Computed values

SevenNet-l3i5 (machine-learned potential) gives chromium orthovanadate in Cmmm (-1% axial strain in the [001] direction) a volume of 10.2 Å³/atom. Experimentally, unstrained CrVO4 (Cmcm) has a volume of 11.38 Å³/atom (diffraction).
LAK gives SrAl2TiO6 in P4/mmm a calculated smallest direct gap of 1.043 eV.
DFT-r2SCAN predicts that Sr2PbNbO6 in P4mm has a formation energy of -2.50 eV/atom.
PET-OMat-S (machine-learned potential) predicts that Sr2TiSnO6 in Fm-3m (on the lattice of Sr2ZrSnO6) (remark: without LO-TO splitting) has a highest zone-center phonon of 693 cm-1.
DFT-PBEsol predicts that cubic SrTiO3 in Pm-3m (started as Pm-3m) has a volume of 11.8 Å³/atom. When it is measured, the volume is 11.91 Å³/atom (diffraction).
DFT-PBE gives InAlN2 in P3m1 (+1.5% biaxial strain in (0001), no Poisson relaxation) (remark: without LO-TO splitting) a highest zone-center phonon of 666 cm-1.
DFT-PBEsol predicts that BC2N in P2221 (-1.6% isotropic strain within the (010) plane) (remark: without LO-TO splitting) has a highest zone-center phonon of 1273 cm-1.
rev-vdW-DF2 predicts that Cu3Fe3SSe5 in P3m1 (+3% biaxial strain in the (0001) plane) has a strain normal to the (0001) plane of -2.472 %.
DFT-r2SCAN predicts that WSiGe in P3212 (-1.5% uniaxial strain along [0001]) has a lowest optical phonon at the zone centre (negative if imaginary) of 130.1 cm⁻¹.
DFT-PBE predicts that TiIrO4 in Pmmm (+2% axial strain in the [010] direction) has a longest distance from O to its first shell of neighbours of 2.017 Å and a mean transverse strain of -0.297 %.
r2SCAN+D3(BJ) gives Au2ZnSiSe4 in I-4 a calculated band gap of 0.26 eV.
WC gives SnCSi2O8 in Imm2 a calculated band gap of 2.25 eV.
PBE+D3(BJ) predicts that Mg3Al2N4 in C2/c (-3% axial strain in the [001] direction) has a volume of 10.5 Å³/atom.
MS2 predicts that MgLaLuO4 in I4mm has a calculated band gap of 3.12 eV.
PET-OMat-S+D3(BJ) (machine-learned potential) predicts that Ga4AlAs5 in Cm has a volume of 22.9 Å³/atom.
DFT (LDA) predicts that 3R-copper indium oxide (remark: without LO-TO splitting) has a highest zone-center phonon of 675 cm-1. Measurements on it find a highest zone-centre phonon of 678 cm⁻¹ (3-layer polytype, powder, Raman).